First-principles data

We ran r2SCAN on NdTiTaO6 (space group Pmc21) and found that its electronic permittivity is 5.19, its lowest optical vibration at Γ is -186 cm⁻¹ and its highest vibration at Γ, with the longitudinal shift is 885 cm⁻¹.
We ran r2SCAN on Nb2MgO4 (space group Imm2) and found that its volume is 11.1 Å³/atom.
We ran r2SCAN+U on perovskite CrInO3 and found that its largest atomic moment is 2.41 μB, its magnetisation is 0.00 T and its lead of parallel spins over the best other order is -17 meV per magnetic atom. Measurements on it find an ordered moment of 2.5 μB (for Cr, 1.5 K, neutron powder diffraction).
When SrI2 (space group Pbcn) is calculated with r2SCAN+rVV10, the net moment is 0.00 μB/atom.